Calculated properties

MACE-MPA-0 (machine-learned potential) predicts that beryllium cadmium selenide (BeCdSe2) [P-4m2] has a formation energy of -0.63 eV atom⁻¹.
PBEsol gives the Ta-Mn-Rh compound Ta3MnRh4 [I4/mmm] a net magnetic moment μ of 0.30 μB per atom.
SevenNet-0 (machine-learned potential) gives NaMgBO3 [P-1] (remark: without LO-TO splitting) a top zone-centre optical mode of 1243 1/cm.
r2SCAN gives AgSbSe [C2/m] (on the lattice of AgSbTe) (remark: doubtful: a control may not isolate what it is meant to, or may not be quite as described; without LO-TO splitting) a top zone-centre optical mode of 180 1/cm.
PET-OMat-S (machine-learned potential) predicts that Sr2CdPSb [Cmc2_1] has a shear modulus (VRH average) of 11.30 GPa, an isotropic Young's modulus in the Voigt–Reuss–Hill (VRH) scheme of 30.40 GPa, a ν_VRH of 0.345, an isotropic aggregate VP of 3.179 km s⁻¹, a polycrystalline transverse sound velocity of 1.545 km s⁻¹ and a Debye temperature (elastic) of 164.7 K.
mBJ gives strontium lanthanum ruthenium oxide (Sr2LaRuO6) [P-1] (remark: not the ground state) a net magnetic moment μ of 0.30 μB per atom.
SCAN+rVV10 predicts that iron gallium telluride (FeGa2Te4) [P-42m] (remark: not the ground state) has a formation energy of -0.21 eV atom⁻¹.
r²SCAN+rVV10 gives strontium bismuth selenide (Sr3Bi2Se6) [R-3m] a V/N of 29.8 Å³ per atom.
HSE06 gives SnPb3C2Ge2 [Pmm2] (-0.8% biaxial strain in the (001) plane) a V/N of 23.7 Å³ per atom.
PBEsol gives Fe6Ni3Si2Ge [Imm2] a density of states within about 0.4 eV of the Fermi energy of 0.852 states/eV per atom, an electron spin polarization in an energy window around EF of -41.11 %, a shear modulus (VRH average) of 56.03 GPa, an isotropic Young's modulus in the Voigt–Reuss–Hill (VRH) scheme of 154.4 GPa, an ω_max(Γ) of the simulation cell of 332.1 1/cm and a maximum site-projected spin moment of 2.542 μB.
vdW-DF3-opt2 gives RbBaHgSb [F-43m] (remark: without LO-TO splitting) a top zone-centre optical mode of 98 1/cm.
LC-ωPBE gives silver copper aluminum selenide (AgCuAl2Se4) [I-4] an elastic tensor component C33 of 93.99 GPa, an elastic tensor component C44 of 34.80 GPa, a ν_VRH of 0.336, an isotropic aggregate VP of 4.620 km s⁻¹, a polycrystalline transverse sound velocity of 2.298 km s⁻¹ and a Debye temperature (elastic) of 271.9 K.
r2SCAN gives Ga4PAs2Sb [R3m] (remark: without LO-TO splitting) a top zone-centre optical mode of 360 1/cm.
LDA gives cadmium mercury indium fluoride (CdHgIn2F10) [P-1] (on the lattice of ZnHgIn2F10) a theoretical bandgap energy of 1.99 eV.
PBEsol gives cesium gold cadmium selenide (CsAuCdSe2) [Cmme] (+1.5% biaxial strain in the (001) plane) a static relative permittivity of 12.1.
r2SCAN gives KInC2O6 [R-3] (-0.8% biaxial strain in the (0001) plane) a theoretical bandgap energy of 4.17 eV.
r2SCAN predicts that magnesium cadmium tin arsenide (MgCdSn2As4) [I-4] has a V/N of 28.0 Å³ per atom.
Stillinger-Weber (force field) predicts that Hg3CdS2Se2 [Cmm2] (remark: without LO-TO splitting) has a top zone-centre optical mode of 347 1/cm.
HSEsol predicts that ZnS [P3m1] (-1% biaxial strain in the (11-20) plane) has a theoretical bandgap energy of 3.27 eV. Experimentally, unstrained ZnS (zincblende, F-43m) has a band gap of 3.85 eV (19 K, measured value quoted from literature).
rVV10 predicts that V2TeSe3 [P-3m1] has an elastic tensor component C13 of 20.02 GPa, an elastic tensor component C33 of 41.09 GPa, an elastic tensor component C44 of 13.40 GPa, an ω_max(Γ) of the simulation cell of 301.2 1/cm, a maximum site-projected spin moment of 1.202 μB and a ν_VRH of 0.252.
PBEsol predicts that TiFeB2 [Amm2] has a lowest zone-center optical phonon frequency (negative if imaginary) of 239.1 1/cm.
HSE06 gives Ba4CoCuO6 [C2/m] a maximum site-projected spin moment of 1.796 μB.
PBEsol predicts that lithium lutetium ruthenium oxide (LiLu2RuO6) [P2_1/c] (-1.6% uniaxial strain along [010]) has a V/N of 10.7 Å³ per atom.
vdW-DF2 predicts that CsCl-type YAl has a theoretical bandgap energy of 0.00 eV.